First-principles data

| Formula | Symmetry | Functional | Remark | Result | lab value |
|---|---|---|---|---|---|
| CoCu3 intermetallic | R-3m | MACE-MPA-0 (machine-learned potential) | - | G_H 55.02 GPa; Young's modulus (Voigt–Reuss–Hill average) 145.9 GPa; C11 246.9 GPa; C12 108.3 GPa; C13 74.36 GPa; C33 247.0 GPa | - |
| zinc-blende CdSe | F-43m | DFT-PBE | - | G_H 14.27 GPa; Young's modulus (Voigt–Reuss–Hill average) 38.80 GPa; C11 56.95 GPa; C12 40.58 GPa; C44 20.70 GPa | CdSe (F-43m): Young's modulus = 53 GPa (film, on GaSb (211)B substrate, nanoindentation); CdSe (P63mc): shear modulus = 15.3 GPa |
| GaAlAsSb | Pmm2 | DFT (LDA) | - | G_H 37.34 GPa; Young's modulus (Voigt–Reuss–Hill average) 93.66 GPa | - |
| Hg2SSe | P3m1 | DFT-PBEsol | doubtful | G_H 14.34 GPa; Young's modulus (Voigt–Reuss–Hill average) 39.57 GPa; C11 74.71 GPa; C12 48.57 GPa; C13 39.73 GPa; C33 88.12 GPa | - |
| BP | P-6m2 | GFN1-xTB (tight binding) | - | G_H 37.34 GPa; Young's modulus (Voigt–Reuss–Hill average) 96.17 GPa; C11 411.6 GPa; C12 155.6 GPa; C13 2.32 GPa; C33 22.82 GPa | BP (F-43m): shear modulus = 136 GPa, Young's modulus = 362 GPa (polycrystal, nanoindentation) |
| K2NiCl4 | P4/mmm | PET-OMat-S+D3(BJ) (machine-learned potential) | - | G_H 10.62 GPa; Young's modulus (Voigt–Reuss–Hill average) 26.05 GPa; C11 32.96 GPa; C12 5.05 GPa; C13 8.74 GPa; C33 31.86 GPa | - |
| La3CoBr3 | Pm-3m | PET-OMat-S (machine-learned potential) | - | G_H 23.69 GPa; Young's modulus (Voigt–Reuss–Hill average) 60.47 GPa; C11 94.43 GPa; C12 20.33 GPa; C44 17.42 GPa; ν (Hill average) 0.276 | - |
| Ga4TeSeS2 | P3m1 | PET-OMAD-S+D3(BJ) (machine-learned potential) | - | G_H 21.62 GPa; Young's modulus (Voigt–Reuss–Hill average) 54.51 GPa; C11 93.99 GPa; C12 28.38 GPa; C13 16.16 GPa; C33 51.02 GPa | - |
| rock-salt GaAs | - | GFN1-xTB (tight binding) | - | G_H 19.28 GPa; Young's modulus (Voigt–Reuss–Hill average) 52.87 GPa; total energy per atom referenced to the wurtzite (B4) structure 209.5 meV per atom | GaAs (F-43m): Young's modulus = 119 GPa (single crystal); GaAs (phase not stated): shear modulus = 46.6 GPa (isotropic average) |
| Na2NiAlF7 | Imma | DFT-PBEsol | - | G_H 38.53 GPa; Young's modulus (Voigt–Reuss–Hill average) 97.49 GPa; largest on-site spin moment 1.649 μB | Na2NiAlF7 (phase not stated): ordered moment = 1.1 μB (for Ni, 4.2 K, neutron diffraction) |
| TaV3C4 (tantalum vanadium carbide) | Cmmm | PET-OMAD-S (machine-learned potential) | - | G_H 173.1 GPa; Young's modulus (Voigt–Reuss–Hill average) 432.2 GPa | - |
| HfCo3C2 (hafnium cobalt carbide) | P6/mmm | MACE-MPA-0 (machine-learned potential) | - | G_H 168.6 GPa; Young's modulus (Voigt–Reuss–Hill average) 429.4 GPa; C11 540.6 GPa; C12 257.9 GPa; C13 199.4 GPa; C33 469.9 GPa | - |
| BaSrTi2O6 (barium strontium titanium oxide) | Fm-3m | MACE-MPA-0+D3(BJ) (machine-learned potential) | - | G_H 113.7 GPa; Young's modulus (Voigt–Reuss–Hill average) 282.2 GPa; C11 318.4 GPa; C12 112.7 GPa; C44 121.7 GPa; ν (Hill average) 0.240 | - |
| Li2CdSiS4 | I-4 | DFT-PBE | - | G_H 18.38 GPa; Young's modulus (Voigt–Reuss–Hill average) 47.83 GPa; C11 56.85 GPa; C12 26.73 GPa; C13 34.51 GPa | - |
| trigonal Te | P3121 | CHGNet 0.3.0 (machine-learned potential) | doubtful: it relaxed to a cell whose proportions differ from the given one's by over 8% | G_H 3.39 GPa; Young's modulus (Voigt–Reuss–Hill average) 9.62 GPa; C11 19.84 GPa; C12 14.70 GPa; C13 22.24 GPa; C33 46.89 GPa | shear modulus = 16 GPa (trigonal), Young's modulus = 41 GPa, C11 = 33 GPa, C12 = 8.45 GPa (single crystal), C13 = 24.9 GPa (single crystal), C33 = 72.2 GPa (trigonal, adiabatic) |
| TiCoCu2 | Pmmm | MACE-MPA-0 (machine-learned potential) | - | G_H 35.31 GPa; Young's modulus (Voigt–Reuss–Hill average) 97.32 GPa; ν (Hill average) 0.378; longitudinal sound velocity v_l (polycrystalline) 4.862 km s⁻¹; v_t (polycrystal) 2.154 km s⁻¹; Debye temperature from elastic constants 309.7 K | - |